Simulation summary

VTiS4, freestanding sheet, at the lattice parameters of HfVS4 | PBE | density of states within about 0.2 eV of the Fermi level: 0.523 states/eV per atom | spin polarisation near the Fermi level: 94.14 % | largest spin moment on one atom: 1.032 μB
InCo2ZrSc (Cmmm, no. 65) | PBE | density of states within about 0.2 eV of the Fermi level: 1.087 states/eV per atom
YNiC2 (Amm2), -3% biaxial strain in the (001) plane, other dimensions held | PBEsol | theoretical band gap: 0.00 eV
Hf3CN2 (C2/m, no. 12), ordered, space group C2/m, 44% unlike pairs | PBEsol | volume: 11.7 Å³ per atom
zinc-blende indium phosphide | PET-OMat-S (machine-learned potential) | volume: 26.5 Å³ per atom [observed: volume 25.03 Å³/atom (diffraction)]
Sn3Zn (P63/mmc, no. 194) | SevenNet-l3i5 (machine-learned potential) | volume: 25.5 Å³ per atom
Sc2BiLaO6 (P-3m1, no. 164) | SevenNet-0 (machine-learned potential) | elastic constant C44: 63.86 GPa
ZrCs2Br3I3 (R3m, no. 160) | r2SCAN | theoretical band gap: 2.32 eV
NiCo2MnB2 (Cm, no. 8) | PBE | theoretical band gap: 0.00 eV
K3Cl2Br (P-6m2) | PBE | energy of formation: -1.89 eV per atom
MnHgF3 (Cmcm, no. 63) | PBE+U | lattice constant a: 3.056 Å | lattice constant b: 14.12 Å | lattice constant c: 7.861 Å
SnGe (P2/c, no. 13) | GFN1-xTB (tight binding) | volume: 20.3 Å³ per atom
TiTlCsF6 (P3m1, no. 156), under uniaxial strain of -3% in the [11-20] direction, other dimensions fixed | PBEsol | energy relative to the unstrained cell: 3.086 meV/atom | uniaxial stress, positive in tension: -1.207 GPa
AgLiS (Cmcm), +1% biaxial strain in the (010) plane | PET-OMAD-S (machine-learned potential) | volume: 18.1 Å³ per atom
PbZrBa2O6 (P4/mmm, no. 123) | HSE06@PBE | theoretical smallest direct gap: 2.316 eV
nickel phosphorus trisulfide (NiPS3) (C2/m, no. 12) | PBE+D2 | largest spin moment on one atom: 1.106 μB [observed: ordered moment 1.05 μB (monoclinic layered honeycomb, for Ni, quoted from earlier experiment)]
chromium niobate (CrNbO4) (I-4m2, no. 119), biaxial ε∥ = +1%, (110) plane | PBEsol | density of states within about 0.2 eV of the Fermi level: 0.150 states/eV per atom | spin polarisation near the Fermi level: 72.08 % | energy relative to the unstrained cell: 1.365 meV/atom | mean in-plane stress, positive in tension: 1.970 GPa
AlGaB2As4 (Pmm2, no. 25) | rev-vdW-DF2 | density: 4.605 g/cm³ | mean distance to the nearest neighbour: 2.283 Å | lattice constant a: 3.507 Å | lattice constant b: 4.973 Å | lattice constant c: 8.642 Å | mean distance from the As site to its 3 nearest neighbours: 2.341 Å
molybdenum disulfide (MoS2), freestanding sheet, +0.75% uniaxial strain along the shortest lattice vector | PBEsol | theoretical band gap: 1.76 eV
ZnCdTe2 (Cm, no. 8), biaxial ε∥ = -1.5%, (001) plane | optB88-vdW | hole mass (harmonic mean over directions): 0.198 m_e
VWS2Se2 (P-6m2, no. 187) | PET-OMat-S (machine-learned potential) (remark: doubtful: it includes the strain energy of another functional's geometry) | energy of formation: -0.73 eV per atom
ZrHfS2Se2 (Pm, no. 6), +2.4% strain applied along the [010] axis | PET-OMat-S+D3(BJ) (machine-learned potential) | energy relative to the unstrained cell: 4.574 meV/atom | uniaxial stress, positive in tension: 2.604 GPa
AlPtW3Nb3 (R3, no. 146) | SCAN | theoretical band gap: 0.00 eV
niobium nitride (NbN) (P63mc, no. 186) | PBE | density of states within about 0.2 eV of the Fermi level: 0.298 states/eV per atom | mean Fermi velocity: 3.187 10⁵ m/s